tetragonal silver gallium ditelluride (AgGaTe2) in I-42d, No. 122 was studied in DFT (LDA), where its volume equals 28.7 Å³ per atom. In the lab, AgGaTe2 (I-42d) shows a volume of 29.51 Å³/atom (diffraction). cubic cadmium(II) selenide (CdSe) in Fm-3m, No. 225 was studied in MACE-MPA-0 (machine-learned potential), where its formation enthalpy equals -0.49 eV atom⁻¹. Experiment gives CdSe (α, P63mc) a formation enthalpy of -141.9 kJ/mol (298.15 K, from vapour pressure at 813-1013 K, Knudsen effusion). Within DFT-PBEsol, tetragonal Co2IrMo in P4/mmm, No. 123 is found to have a formation enthalpy of -0.12 eV atom⁻¹. Within DFT (r2SCAN), AlB2-type tantalum diboride (pressure: 8 GPa) is found to have a phonon resistivity ρph perpendicular to c at T = 300 K of 9.574 uOhm cm, a phonon-limited resistivity along the c axis at 300 K of 9.461 uOhm cm, an electron-phonon coupling constant λ of 0.951 and a mean free path le of conduction electrons at 300 K of 6.603 nm. In experiments on TaB2 (P6/mmm) at ambient pressure, the resistivity is 32.5 μΩ cm (300 K) and the resistivity is 14 μΩ cm.